Simulation summary

According to HSE06, CdInAsTe in Pmn21 has a calculated direct band gap of 0.74 eV and a calculated SOC-corrected band gap of 0.53 eV. According to r2SCAN+rVV10, Hf4Ta12InSe7 in P4mm has a volume per atom of 19.3 A^3/atom. At the HSEsol level, α-quartz germania shows a volume per atom of 13.6 A^3/atom. In the lab, GeO2 (P3121) shows a volume of 13.54 Å³/atom (298 K, diffraction). According to r2SCAN+rVV10, Ba2SnSe3F2 in Pnma has a volume per atom of 25.3 A^3/atom. Experimentally, it has a volume of 25.42 Å³/atom (diffraction). According to r2SCAN, nitrogen in an interstitial position (N_i) in Sc2ZrGa in P-3m1 has a single-atom nitrogen binding energy in the host of 3.64 eV, a ΔV on adding one N atom of 5.3 Å3 and a change in total cell magnetisation on addition of one nitrogen atom of -1.2 μB. At the r2SCAN+rVV10 level, CaV2O6 (calcium metavanadate) in C2/m shows a shear elastic modulus of 28 GPa and a Young's modulus (Y) of 67 GPa. At the r2SCAN+rVV10 level, CsGeSe2 in C2/m shows a K0 of 17 GPa. At the HSE06 level, ZnGe2I6 in Fdd2 shows a calculated direct band gap of 3.05 eV. According to r2SCAN, Ru2O2F5 in P-1 has a crystal density of 4.40 g/cm3, a signed distance to the hull of all other phases (positive above) of 52 meV per atom and a cohesive energy of 4.15 eV per atom. According to G₀W₀@r2SCAN, PbMg2O4 in Fd-3m (start: r²SCAN) has a minimum over k of Ec(k) − Ev(k) in r2SCAN-based G0W0 of 2.65 eV and an energy of the minimum direct gap above Eg in r²SCAN-based G₀W₀ of 0.00 eV. According to HSE06, Ag7Ga8RuTe4S12 in P1 has a calculated band-gap energy of 1.30 eV. According to r2SCAN, KSc2Hf3B8O2 in R-3m has a net spin moment of 0.00 Bohr magnetons per atom. According to r2SCAN, Li2Ni2InO5 in C2/m has a net spin moment of 0.30 Bohr magnetons per atom. At the r2SCAN+rVV10 level, Cs2SbOF5 in Cm shows a K0 of 29 GPa. At the r2SCAN+rVV10 level, Ge3I4Br2 in P-3m1 shows a volume per atom of 33.5 A^3/atom. At the r2SCAN level, orthorhombic-I zirconium dioxide shows an elongation of the Wulff polyhedron of 1.02, an equilibrium morphology flatness of 1, a Wulff area fraction of the main facet family of 89 %, a weighted surface energy of the Wulff shape of 1.29 J/m², a ΔEf (5 nm particle) of -3.603 eV per atom and an ECS sphericity of 0.88. When ZrO2 (amorphous) is measured, the mean surface energy is 0.7 J/m² (surface enthalpy, derived from experimental data). At the r2SCAN level, OsPt2 in Immm shows a formation enthalpy of 0.16 eV per atom. According to r2SCAN, Zr19TiSnSb12N3 in P312 has a crystal density of 7.65 g/cm3, a signed distance to the hull of all other phases (positive above) of 62 meV per atom, a cohesive energy of 5.42 eV per atom and a density of states at the Fermi energy of 0.56 per eV per atom. According to PBEsol, HfZrNi6 in Fm-3m has a shear elastic modulus of 82 GPa and a Young's modulus (Y) of 216 GPa. At the r2SCAN level, Hf2Tl2C in P63/mmc shows a volume per atom of 19.9 A^3/atom. According to r2SCAN, Ti2Ta2AlC3 in P63mc has a formation enthalpy of -0.82 eV per atom. According to r2SCAN, W3ReSi8 in Cmmm has a crystal density of 10.01 g/cm3, a signed distance to the hull of all other phases (positive above) of 39 meV per atom, a cohesive energy of 6.02 eV per atom and a density of states at the Fermi energy of 0.19 per eV per atom. According to band alignment (HSE06, as a correction to r2SCAN), a (20-1) slab of La2O2(SO4) (lanthanum oxysulfate) in C2/c (against: GaN) (remark: about 0.7 eV more on a face of like energy) has a hole barrier height Φh from GaN (HSE06) of 0.90 eV and a HSE06 barrier min(Φe, Φh) for injection from GaN at the most stable surface of 0.90 eV. According to r2SCAN+rVV10, Lu2Pd(103) surface in I4/mmm has an electron work function of 3.46 eV.